Computed values

compound & space group & system & theory & remark & theoretical direct band gap [eV] & lab value \\
\hline
O$_2$Si & P6$_2$22 & +1.5% strain along [1$\bar{1}$00], no Poisson relaxation & HSE06 & - & 7.664 & unstrained O2Si (P42/mnm): optical gap 8.75 eV (single crystal, 290 K, optical absorption threshold) \\
InS & P6$_3$/mmc & - & PBE+D3(BJ) & - & 0.780 & InS (orthorhombic, Pnnm): smallest direct gap 2.58 eV (single crystal, 10 K, optical absorption) \\
LiNaO$_6$TaV & R3 & - & WC & - & 2.243 & - \\
B2PN & - & sheet, -1.6% uniaxial strain along a shortest lattice vector & HSE06 & - & 2.538 & - \\
HfLi$_2$PbSe$_4$ & Pmm2 & under 3 GPa pressure & GLLB-SC & - & 0.860 & - \\
Ti2Si3C5 & P3m1 & - & PBEsol & - & 1.224 & - \\
CCaNSb & R3m & fixed CaCNAs cell & PBEsol & doubtful: the gap is so narrow that the bands may be crossed or inverted & 0.579 & - \\
S$_3$Se$_5$Sn$_4$ & Cm & (100) biaxial strain, ε = -2% & HSEsol & - & 1.230 & - \\
GaN$_2$Sc & P3m1 & fixed GaAlN$_2$ cell & HSE06 & - & 4.515 & - \\
BLiS$_2$ & P3m1 & uniaxial strain ε = +2% along [0001] & GW (G0W0 from PBE) & - & 2.530 & - \\
CdS & P6$_3$mc & - & PBE0@PBE & - & 2.769 & CdS (sphalerite, F-43m): band gap 2.42 eV (298 K) \\
ClIn$_2$Sb & Pmn2$_1$ & uniaxial strain ε = +1% along [010] & HSE06@PBE & - & 0.853 & - \\
Ge$_5$SSe$_2$Te$_2$ & Cm & (001) biaxial strain, ε = -1.5% & HSE06@PBE & doubtful: the step to a band edge, which was taken from another method's bands, may not hold here & 0.566 & - \\
Ge$_6$Si$_5$Sn & C2 & (010) biaxial strain, ε = +2% & PBEsol & doubtful: the gap is so narrow that the bands may be crossed or inverted & 0.462 & - \\
SnSe2 & Fd-3m & - & PBEsol & - & 0.370 & SnSe2 (phase not stated): smallest direct gap 1.97 eV (single crystal, 77 K, allowed direct transitions, n-type, optical absorption) \\
CaAl2ZrO6 & R32 & - & PBEsol & - & 3.615 & - \\